Compound  Symmetry  Case  Theory  Remark  Volume [Å^3/atom]  measured
CuCd2GaTe4  I-42m  -  hybrid DFT (HSE06)  -  31.4  -
LuBiV2O8  I-4  -  DFT (PBEsol)  -  11.9  -
MnCo2Sn  Fm-3m  ε_[110] = -1.5%, uniaxial  SevenNet-l3i5 (machine-learned potential)  -  13.4  unstrained MnCo2Sn (Fm-3m): volume = 13.57 Å³/atom (diffraction)
ZrIrZnIn  F-43m  -  optB88-vdW  -  17.9  -
InGa3P4  Pmm2  -  TM  doubtful: the cell isn't fully relaxed  21.3  -
MgLa3Y2  P4/mmm  -  DFT (PBEsol)  -  31.9  -
CdSiP2  I-42d  at 1 GPa  DFT (r2SCAN)  -  21.0  -
HfZrSe2Te2  Pm  -  rVV10  -  28.6  -